CsRb$_2$KS$_2$ in P-4m2, under uniaxial strain of +2.4% in the [100] direction
functional: rev-vdW-DF2
energy relative to the unstrained cell: 1.080 meV/atom
uniaxial stress, positive in tension: 0.395 GPa

MoIrPt8 in P4/m
functional: HSE06
energy of formation: -0.17 eV/atom

BaMgAu2V2O8 in P-3
functional: PBEsol
lowest optical phonon at the zone centre (negative if imaginary): -35.74 cm⁻¹
mean electronic relative permittivity: 5.880
long-wavelength refractive index (mean over directions): 2.425
birefringence (extraordinary less ordinary index): -0.193

MgHgSn$_2$As$_2$P$_2$ in C2
functional: PBEsol
bulk modulus: 57 GPa

BaReF$_6$ in R-3
functional: PBEsol
elastic constant C44: 11.41 GPa
largest spin moment on one atom: 1.704 μB
Poisson's ratio (Hill average): 0.043
longitudinal speed of sound in a polycrystal: 1.939 km/s
transverse speed of sound in a polycrystal: 1.340 km/s
elastic Debye temperature: 153.2 K

Ga$_2$AlSb$_3$ in Pmm2
functional: PBEsol
volume: 28.7 Å³/atom

CaMg$_2$NSb in P4/mmm
functional: r2SCAN+D3(BJ)
computed smallest direct gap: 0.486 eV

MoTiCN in R3m, pressurized to 7.5 GPa
functional: HSE06
volume: 9.6 Å³/atom

Ta$_2$Zr$_2$GeSi in P4mm
functional: PET-OMat-S (machine-learned potential)
lowest optical phonon at the zone centre (negative if imaginary): 64.41 cm⁻¹

AuCu3-type YTl3 in Pm-3m
functional: r²SCAN
volume: 26.5 Å³/atom
expt.: volume = 25.63 Å³/atom (diffraction)

Cd$_9$InSb$_2$ in P-3m1
functional: HSE06
volume: 24.2 Å³/atom

CsRb$_2$BiF$_6$ in R3, biaxial ε$_∥$ = -1%, (0001) plane
functional: r²SCAN
volume: 23.3 Å³/atom

RbCaSbI6 in P312, +1.5% biaxial strain in the (0001) plane, other dimensions held
functional: r2SCAN+D4
energy relative to the unstrained cell: 2.121 meV/atom
mean in-plane stress, positive in tension: 0.484 GPa

Fr$_2$AgSbBr$_2$Cl$_4$ in I4/mmm
functional: r²SCAN
density: 4.949 g/cm³
mean distance to the nearest neighbour: 2.928 Å
lattice constant a: 7.652 Å
lattice constant c: 11.20 Å
mean distance from the Sb site to its 6 nearest neighbours: 2.712 Å

ReNb$_2$S$_2$Se$_4$ in P3m1
functional: r2SCAN+rVV10
density: 6.709 g/cm³
mean distance to the nearest neighbour: 2.517 Å
lattice constant a: 3.434 Å
lattice constant c: 18.22 Å
mean distance from the Re site to its 6 nearest neighbours: 2.464 Å

Al$_4$N$_2$PAs in I-42m
functional: HSE06
density of states within about 0.2 eV of the Fermi level: 0.083 states/eV per atom

HfSnO$_4$ in C2/c
functional: r²SCAN
computed band gap: 3.87 eV

Ag3Al5 in P-6m2
functional: PET-OMat-S (machine-learned potential)
elastic constant C44: 9.22 GPa
Poisson's ratio (Hill average): 0.389
longitudinal speed of sound in a polycrystal: 4.388 km/s
transverse speed of sound in a polycrystal: 1.869 km/s
elastic Debye temperature: 245.5 K

Ga$_4$B$_2$As$_3$Sb$_3$ in P3m1, biaxial ε$_∥$ = +1.5%, (0001) plane
functional: B1WC
energy relative to the unstrained cell: 4.267 meV/atom
mean in-plane stress, positive in tension: 2.111 GPa

CuAl$_3$ in P2/c
functional: r²SCAN
phonon-limited resistivity at 300 K: 5.0 μΩ cm

WTeO$_6$ in R-3
functional: PBEsol
lowest optical phonon at the zone centre (negative if imaginary): 180.1 cm⁻¹
mean electronic relative permittivity: 6.032
long-wavelength refractive index (mean over directions): 2.456
birefringence (extraordinary less ordinary index): 0.073

ZnIn$_3$PTe$_4$ in P1
functional: HSE06
density: 5.446 g/cm³
mean distance to the nearest neighbour: 2.594 Å
lattice constant a: 6.161 Å
lattice constant b: 7.509 Å
lattice constant c: 7.532 Å
mean distance from the P site to its 4 nearest neighbours: 2.512 Å

SrCu2Sn2 in C2/m, +2% uniaxial strain along [001], other dimensions held
functional: PBEsol
lowest optical phonon at the zone centre (negative if imaginary): 91.59 cm⁻¹

NbCoPdSi2 in I-4m2
functional: PET-OMat-S (machine-learned potential)
shear modulus (Hill average): 73.48 GPa
Young's modulus (Hill average): 194.5 GPa
elastic constant C11: 261.4 GPa
elastic constant C12: 148.6 GPa
elastic constant C13: 130.6 GPa
elastic constant C33: 310.1 GPa